First-principles data

BaMg2Bi2 [P-3m1] by r²SCAN -> atomic volume 34.3 Å³/atom; vs experiment: volume = 33.63 Å³/atom (diffraction)
CdGaSbTe [R3m] by r²SCAN -> bulk modulus 45 GPa
Zr3C2Bi [P63/mmc] by r²SCAN -> E_f -0.86 eV per atom
Bi14CrO24 [P1] by r²SCAN -> magnetization M 0.00 μB/atom
Sr2Cu(SeO3)2Cl2 [P2_1/c] by r²SCAN (remark: not an altermagnet) -> transport spin polarization for the optimal current direction 0.00 %, largest altermagnetic splitting between spin-up and spin-down bands 0.00 eV, mean altermagnetic spin-splitting energy ⟨ΔE⟩ 0.000 eV
Ge3Se2S [P3m1], light: sun, lifetime: 1, gap: HSE06, bands: semilocal by HSE06, with r²SCAN's spin-orbit correction -> theoretical bandgap of the PV cell absorber 0.59 eV
Sc4Ni3Si [Pmm2] by r²SCAN (remark: the crystal is unstable) -> energy release (−ΔE) on reactive uptake of H2 2.25 eV per molecule
V3Cr2Ga [P-3m1], (11-21) surface, no spin by PBEsol -> work function Φ 4.25 eV
V6CoNi [Pm-3] by r²SCAN -> E_f -0.16 eV per atom
Mn5Fe3 [Cmmm] by r²SCAN -> theoretical energy gap 0.00 eV
Fe3Ni4Ga [I4/mmm] by r²SCAN -> modulus of rigidity (G) 80 GPa, tensile modulus 210 GPa
Mg2InPN4 [Pmn21] by r²SCAN -> E_f -0.86 eV per atom
mullite-type Al5O6(BO3) by evGW0 from r²SCAN -> evGW0 direct band gap 8.69 eV
MgTe [Fm-3m] by r²SCAN+rVV10 -> mass per unit volume 4.85 g/cm3, ΔE vs. competing phases 36 meV atom⁻¹, atomisation energy per atom 3.15 eV per atom; vs experiment: MgTe (phase not stated): cohesive energy = 2.86 eV per atom (heats of formation); MgTe (wurtzite, P63mc): density = 3.85 g/cm³
diamond-cubic Ge [Fd-3m] by r²SCAN+rVV10 -> modulus of rigidity (G) 55.4 GPa, tensile modulus 133 GPa; vs experiment: shear modulus = 54.5 GPa (isotropic aggregate from single-crystal elastic constants), Young's modulus = 133 GPa (single crystal, 298 K, whisker, along its axis)
CrTi2O5 [P-1] by r²SCAN+U -> E_f -2.97 eV per atom